LDA gives AlSb a mean atomic volume of 28.4 Å3/atom. Experiment gives it a volume of 28.86 Å³/atom (diffraction).
PBEsol+D3(BJ) predicts that α-quartz GeO$_2$ (space group No. 152) has a mean atomic volume of 13.1 Å3/atom. Experiment gives it a volume of 13.53 Å³/atom (diffraction).